Calculations on Li₄MoH₄ (#87) with PBEsol yield a formation energy of -0.1 eV atom⁻¹.

Calculations on InSbO₄ (#152) with vdW-DF-cx (remark: doubtful: it includes the strain energy of another functional's geometry) yield a formation energy of -1.1 eV atom⁻¹.

With LDA, we obtain for AlBAs₂ (#35) (remark: doubtful: it includes the strain energy of another functional's geometry) a formation energy of 0.4 eV atom⁻¹.

Calculations on WMoSb2I2 (P-6m2) with rev-vdW-DF2 yield a formation energy of 0.3 eV atom⁻¹.

With PBE, we obtain for wurtzite ZnTe a formation energy of -0.5 eV atom⁻¹. Experiment gives ZnTe (F-43m) a formation enthalpy of -28.1 kcal/mol, or -0.609 eV/atom (298 K).

Calculations on spinel CdCr₂S₄ (#227) (ferromagnetic) with PBEsol yield a formation energy of -0.7 eV atom⁻¹.

Calculations on YSc2GaN4 (I4/mmm) with PBEsol (remark: doubtful: it includes the strain energy of another functional's geometry) yield a formation energy of -1.4 eV atom⁻¹.

Calculations on Pb₂ZrTiO₆ (#123) with WC (remark: doubtful: it includes the strain energy of another functional's geometry) yield a formation energy of -2.4 eV atom⁻¹.

With optB88-vdW, we obtain for MoWTe₄ (#187) a formation energy of -0.1 eV atom⁻¹.

Calculations on Mn₅FeGe₂ (#38) with PET-OMat-S (machine-learned potential) yield a formation energy of -0.1 eV atom⁻¹.

With LDA, we obtain for W2S3Se (P-6m2) (remark: doubtful: it includes the strain energy of another functional's geometry) a formation energy of -0.9 eV atom⁻¹.

With PET-OMAD-S+D3(BJ) (machine-learned potential), we obtain for ScB₇N₈ (#38) a formation energy of -1.0 eV atom⁻¹.

With PBEsol+D3, we obtain for Ca₃PbF₈ (#221) a formation energy of -3.9 eV atom⁻¹.

Calculations on WSeTe (R3m) with rev-vdW-DF2 yield a formation energy of -0.2 eV atom⁻¹.

Calculations on MoPtSe₄ (#187) with r2SCAN (remark: doubtful: it includes the strain energy of another functional's geometry) yield a formation energy of -0.3 eV atom⁻¹.

Calculations on AlIn₅NAs₅ (#6) with PBE (remark: doubtful: it includes the strain energy of another functional's geometry) yield a formation energy of -0.1 eV atom⁻¹.

Calculations on HgPbTe₂ (#115) with PET-OMat-S+D3(BJ) (machine-learned potential) yield a formation energy of -0.1 eV atom⁻¹.

With MS2, we obtain for PtSi (#216) (remark: doubtful: it includes the strain energy of another functional's geometry) a formation energy of -0.1 eV atom⁻¹. In the lab, PtSi (Pnma) shows a formation enthalpy of -120 kJ/mol (298.15 K).

With PBEsol, we obtain for SnC₃O₈ (#5) a formation energy of -1.1 eV atom⁻¹.

Calculations on Al₄AsPS₃ (#187) with PBE yield a formation energy of -0.4 eV atom⁻¹.

With r2SCAN, we obtain for alpha-MoO₃ (#62) (remark: doubtful: it includes the strain energy of another functional's geometry) a formation energy of -2.0 eV atom⁻¹. In the lab, it shows a formation enthalpy of -180.3 kcal/mol (orthorhombic MoO3 type, 298 K).

With LDA, we obtain for Mo2CoNiSi2 (R-3m) (remark: doubtful: it includes the strain energy of another functional's geometry) a formation energy of 0.0 eV atom⁻¹.

Calculations on Na₃AsS₄ (#217) with r2SCAN yield a formation energy of -0.9 eV atom⁻¹.

With PBEsol, we obtain for HfNb2Si6 (C222) a formation energy of -0.6 eV atom⁻¹.